Q: What does r²SCAN give for CaF₆GaIn [P312, No. 149]?
A: The B_0 is 33 GPa.

In the lab, Cu (fcc, Fm-3m) shows a bulk modulus of 138 GPa.
Task: estimate the r²SCAN result for 4H-copper [P6₃/mmc, No. 194].
Answer: B_0 163 GPa

Task: estimate the r²SCAN result for CaIr2Al9 [I41/amd].
Answer: B_0 118 GPa

Q: What does r²SCAN give for Ga₃Mg₂Pd [P6₃/mmc, No. 194]?
A: The B_0 is 89 GPa.

Task: estimate the r²SCAN result for KAlMo2O8 [P-3m1].
Answer: B_0 44 GPa

Q: What does r²SCAN give for YPt3Sn [I4mm]?
A: The B_0 is 120 GPa.

Task: estimate the r²SCAN result for ordered Hf₀.₅Zr₀.₅CuGe₂ [P4mm, No. 99].
Answer: B_0 129 GPa

Task: estimate the r2SCAN+U result for ilmenite-type MnO₃Zn.
Answer: B_0 192 GPa

Task: estimate the r²SCAN result for InIrO4 [P21/c].
Answer: B_0 205 GPa

Task: estimate the r²SCAN result for HfNSnZr [P6̄m2, No. 187].
Answer: B_0 153 GPa

Task: estimate the r²SCAN result for TaVIrPt [Pmmm].
Answer: B_0 260 GPa

Measurements on MgSe (Fm-3m) find a bulk modulus of 62.8 GPa (powder, energy-dispersive X-ray diffraction under pressure).
Q: What does r2SCAN+rVV10 give for B3 magnesium selenide?
A: The B_0 is 51 GPa.

Q: What does r²SCAN give for Ag₄CuPd₄ [I4/mmm, No. 139]?
A: The B_0 is 142 GPa.

Q: What does r²SCAN give for Ca₂Ge₄Ni₃Rh [P4̄m2, No. 115]?
A: The B_0 is 114 GPa.

Q: What does r²SCAN give for Gd₂GeO₅ [C2/c, No. 15]?
A: The B_0 is 75 GPa.

Q: What does r²SCAN give for AuOSSb [P2₁, No. 4]?
A: The B_0 is 15 GPa.

Task: estimate the r²SCAN result for AlAuPdZr [P6₃mc, No. 186].
Answer: B_0 156 GPa

Task: estimate the r²SCAN result for ordered Hf₀.₅Zr₀.₅Ir₂Zn [P4/mmm, No. 123].
Answer: B_0 225 GPa

Task: estimate the r²SCAN result for Cu₂PtZn₄ [I4/mmm, No. 139].
Answer: B_0 131 GPa

Task: estimate the r2SCAN+rVV10 result for BaLaNi2Sb2 [P-3m1].
Answer: B_0 72 GPa

Task: estimate the r2SCAN+rVV10 result for Na2BaSnTe4 [I-42m].
Answer: B_0 26 GPa

Q: What does r²SCAN give for PSi₂Zr₆ [P6̄2m, No. 189]?
A: The B_0 is 137 GPa.

Task: estimate the r2SCAN+U result for CoK₂N₆NaO₁₂ [Fm3̄, No. 202].
Answer: B_0 31 GPa

Task: estimate the r²SCAN result for Co₁₂P₇Pr₂ [P6̄, No. 174].
Answer: B_0 187 GPa

Task: estimate the r²SCAN result for Ba₂Ca₃Pd₂ [C2/m, No. 12].
Answer: B_0 20 GPa

Task: estimate the r²SCAN result for Cu₃PdZn₄ [I4/mmm, No. 139].
Answer: B_0 140 GPa

Task: estimate the r²SCAN result for BaNi3As3 [Pm-3n].
Answer: B_0 92 GPa

Task: estimate the r²SCAN result for AsMnPt₅ [P4/mmm, No. 123].
Answer: B_0 210 GPa

Task: estimate the r²SCAN result for HfIrGa2 [Cmcm].
Answer: B_0 167 GPa

Task: estimate the r²SCAN result for V5Ru6Ir [Immm].
Answer: B_0 281 GPa

Task: estimate the r2SCAN+rVV10 result for C3H7O8Yb [P-1].
Answer: B_0 29 GPa

Task: estimate the r²SCAN result for Sc₂Zn₃Zr [P3̄m1, No. 164].
Answer: B_0 91 GPa